First-principles data

PBEsol run on PuRuB4 (Cmmm), +3% uniaxial strain along [010] (remark: not the ground state) finished: a-axis length = 7.302 Å, length of lattice vector b = 9.652 Å, unit-cell parameter c = 3.439 Å, density = 10.64 g/cc, average distance from each atom to its closest neighbor = 1.986 Å, distance from boron to the closest atom in its first coordination shell = 1.750 Å
PBEsol run on MgAu2F8 (I422) finished: energy at which optical absorption first reaches 10 per micrometre = 4.226 eV, power reflection coefficient at 589 nm = 11.55 %, refractive index at 589 nm = 2.027, extinction coefficient k at 589 nm = 0.069, refractive index at 193 nm = 1.206, extinction coefficient k at 193 nm = 0.843
PBEsol+DMFT run on Fe3Sn2 (R-3m), +3% biaxial strain in the (0001) plane, other dimensions held finished: largest persistent d-electron local moment in the paramagnet = 1.618 Bohr magnetons, largest instantaneous d-shell moment m_inst = 2.243 Bohr magnetons, quasiparticle mass renormalization = 3.973
r2SCAN run on NiAs-type MgTe (P6_3/mmc) finished: V/N = 26 A^3/atom [measured: MgTe (P63mc): volume = 33.00 Å³/atom (diffraction)]
r²SCAN+rVV10 run on Sc2Se2Te (R3m) finished: V/N = 26 A^3/atom
PBEsol+DMFT run on Co4PdMn (Cm) finished: largest persistent d-electron local moment in the paramagnet = 2.107 Bohr magnetons, largest instantaneous d-shell moment m_inst = 2.816 Bohr magnetons, quasiparticle mass renormalization = 2.514
PBEsol run on Zn3V2O8 (R-3m), -1% biaxial strain in the (0001) plane finished: strain energy per atom = 1.791 meV per atom, half-trace of the in-plane stress tensor (compression negative) = -2.145 GPa
r2SCAN run on La3Pd4Cu4 (Immm), +1.5% uniaxial strain along [100], other dimensions held finished: average distance from each atom to its closest neighbor = 2.710 Å, distance from lanthanum to the closest atom in its first coordination shell = 3.031 Å, longest La bond length in the first coordination shell = 3.212 Å